| crystal | symmetry | case | functional | remark | result | measured |
|---|---|---|---|---|---|---|
| HfGeO4 | I4_1/a | - | G0W0 from r2SCAN | - | offset of the lowest direct bandgap above the fundamental bandgap in one-shot GW before excitonic corrections 0.13 eV | - |
| AuInTe2 | R-3m | - | r2SCAN+rVV10 | - | net spin moment 0.00 μB/atom | - |
| TiNb2C3 | P-3m1 | spin-orbit: if heavy | phonons alone in r2SCAN, at 300 K | - | ρph(300 K) 22.08 μΩ-cm; r2SCAN electron mean free path at room temperature, including any spin-orbit correction 4.4 nm | - |
| Zr2Nb2C3 | C2/m | - | isotropic Eliashberg theory in r2SCAN | - | superconducting transition temperature from isotropic Eliashberg theory 0.0 K | - |
| SrRhP | P2_13 | (2 2 1) facet | r²SCAN | - | surface energy γ 1.19 J/m^2 | - |
| Mg3Bi2Te | C2/m | - | r2SCAN+rVV10 | - | average volume per atom 26.9 Å³ per atom | - |
| MgNb2O6 | Pbcn | - | HSE06 | - | calculated electronic band gap 5.30 eV | optical gap = 4.2 eV (single crystal, 15 K, optical absorption edge) |
| Ba2TmCu3O7 | Pmmm | - | PBEsol | - | ρ 7.46 g cm⁻³; energy above the convex hull of competing phases 10 meV atom⁻¹; electronic density of states at the Fermi level N(EF) 0.28 per eV per atom | - |
| LiScSi2O6 pyroxene | C2/c | - | r²SCAN | - | modulus of rigidity 66 GPa; Young's modulus E 166 GPa | - |
| Y5Bi4Se | I4/m | - | r2SCAN+rVV10 | - | ΔEf -1.31 eV/atom | - |
| Sc5GeTe5 | C2/m | - | vdW-DF3-opt2 | - | average volume per atom 25.9 Å³ per atom | - |
| Ca3Pd2Zn9 | Immm | (031) surface | r²SCAN | - | WF 3.34 eV | - |
| KPbPS4 | Pnma | (1 1 0) facet | r2SCAN+rVV10 | - | surface energy γ 0.30 J/m^2 | - |
| hexagonal ZrO | - | - | r²SCAN | - | ΔEf -2.90 eV/atom | - |
| CuAl2O4 | I4_1/amd | - | r2SCAN+U | - | highest magnetic moment on any atom 0.75 Bohr magnetons; volume magnetization μ0M 0.00 T; E(lowest non-FM order) − E(FM) -4 meV per magnetic atom | - |
| SnSe | Pnma | - | HSE06+D3 | - | average volume per atom 25.2 Å³ per atom | SnSe (Fm-3m): volume = 27.27 Å³/atom (diffraction) |
| low-temperature covellite (CuS) | - | - | r2SCAN+rVV10 | - | minimum plasma energy over polarizations 1.38 eV; Ep,mid/Ep,max of the three principal plasma energies 0.99; fraction of incident solar radiation absorbed by a flat surface 60 %; daylight transmittance at a film thickness of 10 nm 69 %; −Re(ε)/Im(ε) at a wavelength of 633 nm 0.00; spectral reflectance at 633 nm 13 % | - |
| Ga2SiO5 | P-1 | temperature: 300, grain: 20 | Boltzmann equation in PBEsol | - | isotropic average of κph at room temperature from the Peierls-Boltzmann equation at the PBEsol level 7.50 W m⁻¹ K⁻¹; smallest eigenvalue of κ_lat (PBEsol, phonon BTE, T = 300 K) 6.53 W m⁻¹ K⁻¹; lattice thermal conductivity anisotropy κ_max/κ_min at room temperature (PBEsol, BTE) 1.32; average phonon linewidth-to-frequency ratio at room temperature from the Boltzmann transport equation with PBEsol 1.80 %; κC/(κP + κC) at room temperature (PBEsol phonon BTE) 8.25 %; directionally averaged κL at room temperature for 20 nm grains from the PBEsol phonon BTE 2.57 W m⁻¹ K⁻¹ | - |
| gamma-TiCu | P4/nmm | - | r²SCAN | - | net spin moment 0.00 μB/atom | - |
| Y3CuGeSe7 | P63 | - | AMSET without the carriers' screening of phonons (r2SCAN's bands fitted to HSE06's, with spin-orbit coupling) | - | n-type carrier mobility at 900 K computed with AMSET 8 cm²/Vs; peak n-type thermoelectric power factor S²σ at 900 K from AMSET 5.2 μW/(cm K²); S (AMSET, ne = 10¹⁹ cm⁻³, T = 900 K) -411 μV/K; maximum n-type thermoelectric figure of merit at 900 K for an assumed κL 0.40; AMSET electron mobility along the second-best axis at 900 K 5 cm²/Vs; Fröhlich scattering rate for electrons in the pristine material at 900 K 304.8 per ps | - |
| 1T-ZrTe2 | P-3m1 | - | rev-vdW-DF2 | - | average volume per atom 29.8 Å³ per atom | - |
| CaCu4P2 | R-3m | (10-11) surface | r²SCAN | - | WF 3.93 eV | - |
| La6Rh2Ag | P-31m | - | r2SCAN with the coupling to phonons | - | Sommerfeld coefficient γ (r2SCAN, SOC-corrected where applicable) 42.98 mJ/(mol K²) | - |
| NaLi2Pb3 | P6/mmm | (20-21) facet | r²SCAN | - | surface energy γ 0.32 J/m^2 | - |
| SrSnBr4 | C2/m | - | r2SCAN's bands fitted to HSE06's (with spin-orbit coupling) | - | Eg of the adopted band structure in HSE06 with spin-orbit interaction 3.25 eV | - |
| tetradymite-type Bi2TeSe2 | - | - | r2SCAN+D4 | - | modulus of rigidity 18 GPa; Young's modulus E 45 GPa | - |
| GdRhTe | Pnma | - | r²SCAN | - | bulk modulus B 80 GPa | - |
| IrIn2 | Fddd | - | r2SCAN, harmonic | - | r2SCAN frequency of the lowest optical mode at Γ (negative values denote imaginary frequencies) -28 1/cm; r2SCAN wavenumber of the highest optical mode at Γ excluding the non-analytical term 213 1/cm; lowest cell-doubling phonon frequency (r2SCAN, negative if imaginary) 21 1/cm; largest-magnitude imaginary frequency in the r2SCAN phonon spectrum (shown as negative, 0 if none) -28 1/cm; upper limit of the r2SCAN phonon spectrum 213 1/cm | - |
| Ho3OsO7 | C222_1 | - | HSE06 | 4f levels left out | calculated electronic band gap 2.28 eV | - |
| half-Heusler ZrPtSn | - | temperature: 300, mass of: Pt, mass: 105.0 | Boltzmann equation in r2SCAN, with Pt's mass set to 105 | - | wave-like tunneling fraction of the lattice thermal conductivity at room temperature from the Boltzmann transport equation in r2SCAN with the mass of one element altered 0.38 %; four-phonon scattering fraction for heat-carrying modes at room temperature from the Boltzmann transport equation with r2SCAN and an altered atomic mass for one element 4.8 %; phonon MFP at 50% κL accumulation at room temperature from the r2SCAN BTE with the atomic mass of one element modified 64.9 nm; lattice thermal conductivity along the a axis at room temperature from the Boltzmann transport equation in r2SCAN with the atomic mass of one element changed 18.25 W m⁻¹ K⁻¹; b-direction κph at room temperature from the Peierls–Boltzmann equation at the r²SCAN level, with one element assigned a different atomic mass 18.25 W m⁻¹ K⁻¹; κph ∥ c (300 K, phonon BTE, DFT-r2SCAN, modified mass for one element) 18.25 W m⁻¹ K⁻¹ | - |
| Ca4HfN4 | P-1 | - | TASK | - | calculated smallest vertical gap minus fundamental gap at the TASK level 0.08 eV | - |
| Li2SrBi2 | P4/nmm | (110) surface | r²SCAN | - | WF 3.90 eV | - |